First-principles data

Crystal	Space group	observed	Functional	Enthalpy of formation [eV per atom]
Pb3SnO2F4	P21/m	-	GGA-PBE	-1.87
CaAgP	P63/mmc	-	HSE	-0.81
AgMnF3 (silver manganese fluoride)	P63/mmc	-	r2SCAN+U	-2.14
CuZrF6 (copper zirconium fluoride)	I4/mmm	-	GGA-PBE	-2.88
Ba(IO3)2	P-3	Ba(IO3)2 (C2/c): formation enthalpy = -1.183 eV/atom (compiled standard thermochemical table)	r2SCAN+rVV10	-1.15
Hf-Co-In-Sn compound Hf4Co2In4Sn	P2/m	-	r²SCAN	-0.34
Cs2VAs2 (cesium vanadium arsenide)	Ibam	-	r²SCAN	-0.67
Fe4OS3	P4mm	-	r2SCAN+rVV10	-0.62